Calculated properties

With r2SCAN, we obtain for Ca2Sc3Se6 (space group C2/m) an electronic density of states near the Fermi level (within about 0.4 eV) of 0.359 states/eV per atom, a polycrystalline shear modulus in the Voigt-Reuss-Hill approximation of 37.94 GPa, an E_Hill of 92.76 GPa, a νH of 0.222, an aggregate compressional wave velocity VP of 4.993 km s⁻¹ and an isotropic aggregate VS of 2.984 km s⁻¹.
When unstrained La2O3 (P-3m1) is measured, the band gap is 5.4 eV. With r2SCAN, we obtain for hexagonal La2O3 (space group P-3m1) (+3% shear strain between [1-100] and [0001]) a computed band gap Eg of 4.2 eV.
Calculations on Ag2CaLi2As2 (space group #166) (+0.75% axial strain in the [0001] direction) with PET-MAD-S 1.6 (machine-learned potential) yield a cell volume per atom of 19 Å³/atom.
Calculations on AlNa2H5 (space group #123) with DD-PBE0 yield an onset energy of strong light absorption (abs. coeff. 10/μm) of 7.322 eV, a reflectance at 589 nm of 5.562 %, an optical constant n at 589 nm of 1.617, an extinction coefficient κ (λ = 589 nm) of 0.000, an optical constant n at 193 nm of 1.992 and an extinction coefficient κ (λ = 193 nm) of 0.019.
Calculations on Pb3GeSn2 (space group #156) with r2SCAN yield a ΔHf of 0.2 eV/atom.
With PET-OMAD-S (machine-learned potential), we obtain for Ba2Ag4Sn3As (space group P-4m2) (remark: without LO-TO splitting) a maximum zone-center phonon frequency (no LO-TO splitting) of 157 cm⁻¹.
With r2SCAN-L, we obtain for PtSrH4 (space group #71) ([001]–[100] shear strain: +2.25%) an electron effective mass m* of 0.31 m0.
Calculations on IrFe4 (space group #87) ((100) biaxial strain, ε = -1.2%) with r2SCAN yield a total magnetic moment per atom of 2.3 μB per atom.
With r2SCAN, we obtain for AgCu2Au (space group #123) a K0 of 143 GPa.
With vdW-DF-cx, we obtain for Cd3MgTe4 (space group #115) (lattice fixed to that of MgZn3Te4) a directionally averaged hole effective mass (harmonic mean) of 0.260 m0.
Calculations on TiAl3-type Pd3Ta (uniaxial [100] strain of +2.4%, laterally clamped) with PBEsol yield an electronic density of states near the Fermi level (within about 0.2 eV) of 0.373 states/eV per atom, a Fermi velocity averaged over the Fermi surface of 5.137 10⁵ m/s, an energy difference ΔE with respect to the unstrained lattice of 7.889 meV atom⁻¹ and a σ (uniaxial, tension positive) of 7.259 GPa.
Calculations on Fe3Al (space group Fm-3m) (-1% biaxial strain in the (111) plane) with SCAN+rVV10 (remark: doubtful) yield a cell volume per atom of 12 Å³/atom.
In experiments on Au2USi2 (I4/mmm), the ordered moment is 0.9 μB (tetragonal ThCr2Si2 type, single crystal, for U, 2 K, single-crystal neutron diffraction with bulk magnetization). Calculations on Au2USi2 (space group #139) with r2SCAN yield an electronic density of states near the Fermi level (within about 0.4 eV) of 0.542 states/eV per atom and a maximum spin magnetic moment on a single atom of 2.607 Bohr magnetons.
Calculations on AlGaIn5P7 (space group #160) ((0001) biaxial strain, ε = -2.4%) with HSE06 yield a computed minimum vertical band gap of 1.592 eV.
With HISS, we obtain for NiCr5Nb6 (space group #71) a computed band gap Eg of 0.0 eV.
Calculations on P2O2Te (space group #139) with r2SCAN yield an electronic density of states near the Fermi level (within about 0.2 eV) of 0.227 states/eV per atom.